ordered TiSi0.5Ge1.5 (space group No. 156) | LDA | volume: 19 Å³ per atom
NbTi3Si4 (space group Pmmm) | GGA-PBEsol | volume: 15 Å³ per atom
LiLa3In4 (space group I4mm) | SevenNet-0 (machine-learned potential) | volume: 29 Å³ per atom
Al2FeLa3O9 (space group No. 123), biaxially strained by -2% in the (001) plane | GGA-PBEsol | volume: 11 Å³ per atom
NaNi2 (space group Fd-3m) | GGA-PBEsol | volume: 14 Å³ per atom
In3PSb2 (space group No. 119) | LDA | volume: 31 Å³ per atom
CoNi2Si6 (space group P-3m1), +1.5% biaxial strain in the (0001) plane | GGA-PBE | volume: 13 Å³ per atom
Si7C3Ge4 (space group No. 160), biaxially strained by -2% in the (0001) plane | PET-OMat-S (machine-learned potential) | volume: 16 Å³ per atom
B2 ZnAu (space group No. 221) | PET-OMat-S (machine-learned potential) | volume: 16 Å³ per atom [expt.: volume = 16.23 Å³/atom (diffraction)]
ZrHfSrBaO6 (space group No. 216) | PET-OMAD-S (machine-learned potential) | volume: 14 Å³ per atom
HgS (space group No. 186) | CHGNet 0.3.0 (machine-learned potential) | volume: 27 Å³ per atom [expt.: HgS (F-43m): volume = 25.05 Å³/atom (diffraction)]
Mg2GeSnO6 (space group Cc), +1.5% biaxial strain in the (100) plane | GGA-PBE | volume: 14 Å³ per atom
ordered Hf0.25Zr0.75O2 (space group No. 221) | GGA-PBEsol | volume: 11 Å³ per atom
NbZr2HfO8 (space group No. 115) | PET-OMat-S (machine-learned potential) | volume: 11 Å³ per atom
rock-salt TiC (space group Fm-3m), at 6 GPa | revTPSS | volume: 10 Å³ per atom [expt.: TiC (Fm-3m) at ambient pressure: volume = 10.13 Å³/atom (diffraction)]
Sn3HfS7Se (space group No. 6), -1% uniaxial strain parallel to [100] | SevenNet-0+D3(BJ) (machine-learned potential) | volume: 22 Å³ per atom
Zn2CdMg3S6 (space group No. 156) | GGA-PBEsol | volume: 22 Å³ per atom
BiV4NaO8 (space group No. 160) | SevenNet-0 (machine-learned potential) (remark: doubtful: it relaxed to a cell whose proportions differ from the given one's by over 8%) | volume: 13 Å³ per atom
GeSi5 (space group No. 119), biaxially strained by -1% in the (110) plane | GGA-PBEsol | volume: 20 Å³ per atom
Zr2CaBaO6 (space group No. 225) | GGA-PBEsol | volume: 14 Å³ per atom
Ni2PtCoSi4 (space group No. 6) | SevenNet-l3i5 (machine-learned potential) | volume: 13 Å³ per atom
Te4Se5 (space group No. 1), biaxially strained by +0.75% in the (100) plane | GGA-PBEsol | volume: 28 Å³ per atom
Al4Ga2As3Sb3 (space group No. 8), biaxially strained by +1.5% in the (100) plane | PET-OMAD-S (machine-learned potential) | volume: 26 Å³ per atom
CuPt-ordered InGaSb2 (space group R3m), -2% uniaxial strain along [11-20] | GGA-PBEsol | volume: 31 Å³ per atom